DFT results

## ytterbium vanadate (YbVO4) (space group I4_1/amd, tetragonal)
r²SCAN results
volume: 13 Å³/atom
lab value: volume 12.87 Å³/atom (diffraction)

## Sb2(NH3)NHCl12 (space group P1, triclinic)
r²SCAN+D3 results
volume: 23 Å³/atom

## KPdAlCl6 (space group P-1, triclinic)
r²SCAN+rVV10 results
volume: 28 Å³/atom

## Cs3Tl2In (space group C2/m)
PBE results
volume: 51 Å³/atom

## zinc rhodate spinel
PBE results
volume: 11 Å³/atom
lab value: volume 11.12 Å³/atom (diffraction)

## NaB2F7 (space group C2/c)
r²SCAN results
volume: 15 Å³/atom

## NbMoSe4 (space group Pm)
r²SCAN+rVV10 results
volume: 21 Å³/atom

## YP2 (space group Pnma)
r²SCAN results
volume: 19 Å³/atom

## KMn3O6 (space group Cmcm, orthorhombic)
r²SCAN+U results
volume: 14 Å³/atom

## K2VO3 (space group Cmcm)
r²SCAN+U+rVV10 results
volume: 15 Å³/atom

## SrBrCl (space group Pnma, orthorhombic)
PBE results
volume: 28 Å³/atom

## lithium metaperiodate (LiIO4) (space group P2/c, monoclinic)
r²SCAN results
volume: 11 Å³/atom
lab value: LiIO4 (P21/c): volume 14.40 Å³/atom (diffraction)

## AgAuS (space group Pnma, orthorhombic)
r²SCAN+rVV10 results
volume: 20 Å³/atom

## europium(III) oxyiodide (EuOI) (space group P4/nmm, tetragonal)
r²SCAN+rVV10 results
volume: 24 Å³/atom
lab value: volume 24.41 Å³/atom (diffraction)

## ThCr2Si2-type BaRu2As2
r²SCAN+rVV10 results
volume: 21 Å³/atom

## YBiCl6 (space group P2_1/m, monoclinic)
r²SCAN+rVV10 results
volume: 24 Å³/atom

## NaCuCo2O4 (space group P-3m1)
r²SCAN results
volume: 10 Å³/atom

## NaCo2O4 (space group Fd-3m, cubic)
r²SCAN results
volume: 10 Å³/atom

## hexagonal Mg2Ni
PBE results
volume: 17 Å³/atom
lab value: volume 17.25 Å³/atom (diffraction)

## GdLuCu2Se4 (space group Pc, monoclinic)
r²SCAN+rVV10 results
volume: 21 Å³/atom

## LuFeNi2B2 (space group Cmmm, orthorhombic)
r²SCAN results
volume: 11 Å³/atom

## Ba3IrSi3N3 (space group P6_3/m, hexagonal)
r²SCAN results
volume: 28 Å³/atom

## YRhIrSi2 (space group P4/nmm, tetragonal)
PBE results
volume: 17 Å³/atom

## KSb2 (space group C2/m, monoclinic)
r²SCAN+rVV10 results
volume: 35 Å³/atom